DFT results

When U₂Rh₂In in P4/mbm is calculated with hybrid DFT (HSE06), the density of states within about 0.4 eV of the Fermi level is 0.605 states/eV per atom, the spin polarisation near the Fermi level is 18.47 % and the largest spin moment on one atom is 1.980 μB.
When neutral Taᵢ in Ti₃Ta₄NbC₄ in P3m1 (48-atom host supercell) is calculated with hybrid DFT (HSE06), the density of states within about 0.4 eV of the Fermi level is 0.377 states/eV per atom.
When neutral Sc_{Pt} (4-fold site) in La₂ScPt₃Si₄ in P4̄m2 (30-atom host supercell) is calculated with mBEEF, the density of states within about 0.4 eV of the Fermi level is 0.373 states/eV per atom.
We ran r2SCAN+SOC on neutral V_{Rh} in RuRhGa₂ in P4/mmm (32-atom host supercell) and found that its density of states within about 0.4 eV of the Fermi level is 0.401 states/eV per atom.
We ran DFT (LDA) on Pb substituting for Sc in Sc2C in P-3m1 (1 in 18) and found that its density of states within about 0.4 eV of the Fermi level is 0.814 states/eV per atom.
When Pt_{Co} (10-fold site) in ordered CoNiGe₀.₅Si₁.₅ in Pm (sublattice concentration 1/8) is calculated with HSE12s, the density of states within about 0.4 eV of the Fermi level is 0.172 states/eV per atom.
We ran HLE17 on TiPt₆Ga in P4/mmm and found that its density of states within about 0.4 eV of the Fermi level is 0.524 states/eV per atom.
When Mg₅Y in R32 is calculated with DFT (r2SCAN), the density of states within about 0.4 eV of the Fermi level is 0.572 states/eV per atom.
When neutral N_{C} (next to 4 Nb and 1 Ti) in TiNbCN in P6̄m2 (36-atom host supercell) is calculated with r2SCAN+SOC, the density of states within about 0.4 eV of the Fermi level is 0.475 states/eV per atom.
We ran DFT (PBEsol) on Mn_{V} in TaV₂C₂ in R3̄m (sublattice concentration 1/14) and found that its density of states within about 0.4 eV of the Fermi level is 0.546 states/eV per atom, its spin polarisation near the Fermi level is 3.34 %, its net spin moment of the cell is 2.32 μB and its largest spin moment on one atom is 1.818 μB.
When N substituting for O in BaAuO2 in P63/mmc (1 in 16) is calculated with DFT (PBEsol), the density of states within about 0.4 eV of the Fermi level is 1.062 states/eV per atom.
We ran rev-vdW-DF2 on neutral W_{In} (13-fold site) in Ti₄WIn₃ in P4/mmm (32-atom host supercell) and found that its density of states within about 0.4 eV of the Fermi level is 0.781 states/eV per atom.
When a neutral Ag vacancy in AgS2 in Pa-3 (24-atom cell) is calculated with hybrid DFT (HSE06), the density of states within about 0.4 eV of the Fermi level is 0.343 states/eV per atom.
When Ir_{Ni} in L12 Ni₃Fe (sublattice concentration 1/24) is calculated with hybrid DFT (HSE06), the density of states within about 0.4 eV of the Fermi level is 0.232 states/eV per atom, the spin polarisation near the Fermi level is -10.95 % and the largest spin moment on one atom is 3.517 μB.
We ran DFT (PBEsol) on a neutral Te vacancy in Sn2S3Te in P3m1 (24-atom cell) and found that its density of states within about 0.4 eV of the Fermi level is 0.302 states/eV per atom.
When La₃N₂S in P3̄m1 is calculated with hybrid DFT (HSE06), the density of states within about 0.4 eV of the Fermi level is 0.213 states/eV per atom.
When Se_{C} in Cr₄AuGaC₂ in P6̄m2 (sublattice concentration 1/8) is calculated with r2SCAN+rVV10 (remark: doubtful: the cells may be in different spin or electronic states, so their differences needn't come from the stated change), the density of states within about 0.4 eV of the Fermi level is 0.772 states/eV per atom.
When Ta_{Zr} in Zr₂PdAl in P4/mmm (sublattice concentration 1/16) is calculated with hybrid DFT (HSE06), the density of states within about 0.4 eV of the Fermi level is 0.573 states/eV per atom.
When Sc substituting for Ta in Ta2VRh in P42/mmc (1 in 16) is calculated with SG4, the density of states within about 0.4 eV of the Fermi level is 0.843 states/eV per atom.
When a neutral P interstitial in HfPTe in C2/m (30-atom cell) is calculated with DFT (PBEsol), the density of states within about 0.4 eV of the Fermi level is 0.285 states/eV per atom.
We ran DFT (PBEsol) on neutral Vac_{Al} in V₄AuAlC₂ in P6̄m2 (32-atom host supercell) and found that its density of states within about 0.4 eV of the Fermi level is 0.612 states/eV per atom.
We ran r2SCAN+SOC on neutral V_{Zr} (next to 3 C and 3 N) in Zr₃NbC₂N₂ in R3̄m (32-atom host supercell) and found that its density of states within about 0.4 eV of the Fermi level is 0.266 states/eV per atom.
When lanthanum orthoferrite (LaFeO₃) is calculated with HLE17, the density of states within about 0.4 eV of the Fermi level is 0.107 states/eV per atom, the spin polarisation near the Fermi level is -21.76 % and the largest spin moment on one atom is 4.034 μB. When it is measured, the ordered moment is 4 μB (for Fe, 290 K, neutron powder diffraction).
We ran hybrid DFT (HSE06) on LaYRh₂Ge₄ in C2/m and found that its density of states within about 0.4 eV of the Fermi level is 0.296 states/eV per atom.
We ran MS-B86bl on neutral V_{Al} (next to 6 Al and 8 Sc) in Sc₄IrAl₃ in Pmmm (32-atom host supercell) and found that its density of states within about 0.4 eV of the Fermi level is 0.449 states/eV per atom.
We ran DFT (PBEsol) on Zn_{Ga} in GaSiTe₄ in I4̄ (sublattice concentration 1/8) and found that its density of states within about 0.4 eV of the Fermi level is 0.528 states/eV per atom.
We ran OFR2 on neutral Bi_{Fe} in FeBiO₄ in Cmmm (24-atom host supercell) and found that its density of states within about 0.4 eV of the Fermi level is 0.249 states/eV per atom, its spin polarisation near the Fermi level is -1.40 %, its net spin moment of the cell is 13.5 μB and its largest spin moment on one atom is 3.884 μB.
We ran DFT (LDA) on Hf₂RuZn in P4/mmm and found that its density of states within about 0.4 eV of the Fermi level is 0.499 states/eV per atom.
We ran PBEsol+D3(BJ) on In₃S₄ in I4₁/amd and found that its density of states within about 0.4 eV of the Fermi level is 0.321 states/eV per atom.
When Ni2In-type MnCoGe is calculated with hybrid DFT (HSE06), the density of states within about 0.4 eV of the Fermi level is 0.319 states/eV per atom, the spin polarisation near the Fermi level is -22.16 % and the largest spin moment on one atom is 3.968 μB. Experiment gives it an ordered moment of 2.4 μB (hexagonal Ni2In-type, for Mn, NMR).
When neutral Rh_{P} in LaRh₂P₂ in P3₂21 (30-atom host supercell) is calculated with HISS, the density of states within about 0.4 eV of the Fermi level is 0.321 states/eV per atom.
We ran r2SCAN+D3(BJ)+SOC on WMoGeSi3 in Cmcm and found that its density of states within about 0.4 eV of the Fermi level is 0.112 states/eV per atom.